Task: estimate the SCAN+rVV10 result for a (1 0 0)-oriented surface of CsSrBi in P4/nmm (11.4 Å film).
Answer: theoretical E<sub>gap</sub> 0.77 eV

Task: estimate the r²SCAN+SOC result for the (101) surface of RbIF in I4/mmm (8.1 Å film).
Answer: theoretical E<sub>gap</sub> 1.75 eV

Task: estimate the DFT (PBEsol) result for the (100) surface of NbNiAs in Pnma (6.2 Å film).
Answer: theoretical E<sub>gap</sub> 0.00 eV

Task: estimate the vdW-DF-cx result for the (100) surface of SrRuGe3 in I4mm (6.6 Å film).
Answer: theoretical E<sub>gap</sub> 0.00 eV

As measured, bulk ZnAs2 (monoclinic, P21/c) has a band gap of 1.05 eV (exciton optical spectroscopy).
Q: What does HSE12 give for a (0 0 1)-oriented surface of monoclinic zinc diarsenide (11.7 Å film)?
A: The theoretical E<sub>gap</sub> is 0.90 eV.

Q: What does HSE12s give for MgAg<sub>2</sub>SnTe<sub>4</sub> in I-42m?
A: The theoretical E<sub>gap</sub> is 0.90 eV.

Q: What does HSE06 hybrid DFT give for a (10-10)-oriented surface of ScIrGa in P-62m (18.2 Å film)?
A: The theoretical E<sub>gap</sub> is 0.00 eV.

When MoSSe (P3m1) is measured, the optical gap is 1.78 eV (film, 1 layer, 0 K, photoluminescence of the neutral exciton).
Q: What does rVV10 give for a sheet of MoSSe in Pmmn (2 layers)?
A: The theoretical E<sub>gap</sub> is 1.05 eV.

Q: What does HSE06 hybrid DFT give for the (100) surface of CsAgBiCl6 in C2 (3.6 Å film)?
A: The theoretical E<sub>gap</sub> is 0.00 eV.

Task: estimate the DFT-LDA result for a (0 0 1)-oriented surface of BaSiSe<sub>3</sub> in C2/m (21.3 Å film).
Answer: theoretical E<sub>gap</sub> 2.16 eV

Q: What does HSE06 hybrid DFT give for the (100) surface of FePd2Cu in I4/mmm (7.8 Å film)?
A: The theoretical E<sub>gap</sub> is 0.00 eV.

Task: estimate the HSE06 hybrid DFT result for a (11-20)-oriented surface of ordered Mg<sub>0.25</sub>Zn<sub>0.75</sub>Se<sub>0.75</sub>Te<sub>0.25</sub> in P3m1 (10.3 Å film).
Answer: theoretical E<sub>gap</sub> 2.57 eV

Q: What does AM05 give for a (1 1 0)-oriented surface of Pd<sub>2</sub>AgSb in Fm-3m (9.1 Å film)?
A: The theoretical E<sub>gap</sub> is 0.00 eV.

Q: What does PBEsol+DMFT give for a (11-20)-oriented surface of TaCrB<sub>4</sub> in P6/mmm (7.6 Å film)?
A: The theoretical E<sub>gap</sub> is 0.00 eV.

Task: estimate the WC result for a (0001) film of Ag3Cu (about 9 Å thick).
Answer: theoretical E<sub>gap</sub> 0.00 eV

Q: What does HSE12 give for AuAg<sub>4</sub>In in Cmmm?
A: The theoretical E<sub>gap</sub> is 0.00 eV.